Calculated properties

La2PtAs2 (P63/mmc), +3% biaxial strain in the (0001) plane, other dimensions held / HSE / calculated VBM–CBM gap: 0.0 eV
beta-InSe (P63/mmc) / PBEsol0 / calculated VBM–CBM gap: 1.7 eV; vs experiment: band gap 1.27 eV (300 K, optical absorption)
V-Fe-Ir-Ni compound VFeIrNi (Pmmm), -0.5% equibiaxial strain in (001) / HLE17 (remark: doubtful) / average DOS within approximately ±0.2 eV of the Fermi level: 0.662 states/eV per atom / mean magnitude of the group velocity on the Fermi surface: 3.952 10⁵ m/s / spin polarization ratio near the Fermi energy: -53.10 % / maximum site-projected spin moment: 2.835 μB
B5AlN4P2 (R3) / PET-OMAD-S (machine-learned potential) / lowest Γ-point phonon frequency excluding acoustic modes (imaginary reported as negative): 219.6 1/cm
As2SO2 (C2), +1.5% equibiaxial strain in (001) / LMBJ / electron effective mass m*: 1.06 m₀
rubidium cobalt oxide (RbCo3O6) (C2/m) / SevenNet-l3i5 (machine-learned potential) (remark: without LO-TO splitting) / maximum zone-center phonon frequency (no LO-TO splitting): 590 1/cm
C18H10Cl2N2O4 (P21/c), at a pressure of 6 GPa / rVV10 / average volume per atom: 8 A^3/atom; vs experiment: C18H10Cl2N2O4 (P21/c) at ambient pressure: volume 10.73 Å³/atom (305 K, diffraction)
Y2Co6Al3B (P-6m2) / GGA-PBEsol (remark: doubtful) / spin polarization ratio near the Fermi energy: -18.19 % / maximum site-projected spin moment: 0.204 μB
Al2SeS (P-6m2) / DFT-LDA / elastic tensor component C13: 10.38 GPa / elastic tensor component C33: 36.81 GPa / elastic tensor component C44: 8.06 GPa / νH: 0.256
V3Si5C8 (P3m1) / vdW-DF2 / average DOS within approximately ±0.4 eV of the Fermi level: 0.446 states/eV per atom / maximum site-projected spin moment: 0.543 μB
lanthanum palladium oxide (La4PdO7) (C2/m), under uniaxial strain of -0.5% in the [001] direction / MS1 / calculated VBM–CBM gap: 1.1 eV
scandium sulfide (Sc2S3) (Fddd), under uniaxial strain of -0.8% in the [001] direction / HSE / calculated VBM–CBM gap: 1.9 eV; vs experiment: unstrained Sc2S3 (Fddd): band gap 2.8 eV
In2Ga3P4Sb (R3m) / SOGGA11-X / calculated Eg (direct): 1.928 eV
Hf-Fe-Zr compound HfFe4Zr (F-43m), lattice fixed to that of HfFe4Pd / r²SCAN / mean nearest-neighbor separation: 2.579 Å / average nearest-neighbor distance at the 16-coordinate Zr site: 2.894 Å
lead tin niobium oxide (Pb2SnNb3O9) (Cmmm), shear strain of +2.25% between the [100] and [001] directions / GGA-PBEsol / average DOS within approximately ±0.4 eV of the Fermi level: 0.358 states/eV per atom / E(ε) − E(0): 0.344 meV per atom / stress in shear: 0.422 GPa
Ba4Pd4Li3AgZn4 (R3m) / r²SCAN / bulk modulus: 41 GPa